DFT results

CoMnS3 in P2_1/m by hybrid DFT (HSE06) -> magnetic moment 0.80 μ_B/atom
Mn2Fe2CoNi3 in Fmmm by hybrid DFT (HSE06) (remark: doubtful: the cells may differ in a second way, such as a distortion that only some of them made, so their differences needn't come from the stated change) -> magnetic moment 0.25 μ_B/atom
Pu4BiPb3 in Pm-3m by PBEsol+SOC (remark: not the ground state) -> magnetic moment 2.36 μ_B/atom
Ru3IrCo3 in R3m by DFT (r2SCAN) -> magnetic moment 0.99 μ_B/atom
U2BiN2 in I4/mmm, (001)-plane biaxial strain: +2.4% by hybrid DFT (HSE06) -> magnetic moment 0.66 μ_B/atom
LaTi2BiO6 in I4mm by DFT (PBEsol) (remark: doubtful: two programs disagree under PBEsol) -> magnetic moment 0.08 μ_B/atom
MnCo3 in P63/mmc by BLYP+SOC (remark: doubtful) -> magnetic moment 0.03 μ_B/atom [expt.: Co0.75Mn0.25 (alloy, Fm-3m): saturation moment per atom = 0.5 μB (magnetisation)]
Cr3Fe3Ge2 in R32, in the Cr3Mo3Ge2 lattice by MS-B86bl -> magnetic moment 0.78 μ_B/atom
Mn2Ge in P6_3/mmc by mBEEF -> magnetic moment 2.13 μ_B/atom
MoReS4 in P-6m2, P = 1.5 GPa by DFT (LDA) -> magnetic moment 0.00 μ_B/atom
MnS2 in P6_3mc by r2SCAN+rVV10 -> magnetic moment 1.00 μ_B/atom
FePdS2 in P-6m2, uniaxially strained by -3% along [0001], zero transverse strain by DFT (PBEsol) -> magnetic moment 0.00 μ_B/atom
NdAlSi2 in P-3m1 by DFT (PBEsol) -> magnetic moment 0.85 μ_B/atom
Mn3S2Se in P6_3mc by DFT (r2SCAN) -> magnetic moment 2.50 μ_B/atom
FePt3Pd12 in P4/mmm, at 2.5 GPa by DFT (PBEsol) -> magnetic moment 0.35 μ_B/atom
antiperovskite FeCo3N, +1.2% [110] uniaxial strain by DFT (PBEsol) -> magnetic moment 1.47 μ_B/atom
NiPtO3 in R-3 by DFT (r2SCAN) -> magnetic moment 0.00 μ_B/atom
Nb3VCrN5 in R3m by HISS -> magnetic moment 0.44 μ_B/atom
In2PbFeCl6 in R-3 by hybrid DFT (HSE06) -> magnetic moment 0.40 μ_B/atom
SnTiH6 in Fm-3m by DFT (LDA) -> magnetic moment 0.20 μ_B/atom
HfTi2VO8 in C222, +0.8% biaxial strain in the (100) plane by SCAN -> magnetic moment 0.08 μ_B/atom
Ba2SrFeO6 in Fm-3m by DFT (PBEsol) -> magnetic moment 0.40 μ_B/atom
SrFeBi2O6 in R3, up-up-down magnetic order by sX-LDA -> magnetic moment 0.13 μ_B/atom
TiCrSb in Pnma, in the ZrCrSb lattice by DFT (r2SCAN) (remark: doubtful) -> magnetic moment 0.00 μ_B/atom